crystal  symmetry  system  method  calculated band gap [eV]  experimental value
cubic CuLi₂Sb  F4̄3m  +1% uniaxial strain parallel to [111]  mBJ  0.81  -
Na2Li  I4/mcm  -  PBEsol+D3(BJ)  0.00  -
orthorhombic PtMo  Pmma  -  revTPSS  0.00  -
CuAu-ordered Ga₀.₅Al₀.₅As  P4̄m2  +1.6% axial strain along [001] at fixed cross-section  GGA-PBEsol  0.89  -
cubic SnIn₂  Fm3̄m  -  HSEsol  0.00  -
orthorhombic NbWCSi  Pmm2  -  revTPSS  0.00  -
lonsdaleite Si  -  -  GW (G0W0 from PBE)  0.91  band gap 1.2 eV (4-layer polytype, optical transmission)
hcp Cd  -  at 2 GPa  PBE+D4  0.00  Cd (P63/mmc) at ambient pressure: band gap 0 eV (a metal, no gap)
orthorhombic TiO₂  Pnma  -  LAK  3.73  TiO2 (TiO2(B)): band gap 3.0 eV (n-type)
hexagonal WP  P6̄m2  -  GGA-PBE  0.00  WP (Pnma): band gap 0 eV (a metal, no gap)
KLaO2  R-3m  -  HSE06@PBE  5.38  -
scheelite-type SrMoO4  I41/a  -  HSE06@PBE  5.56  -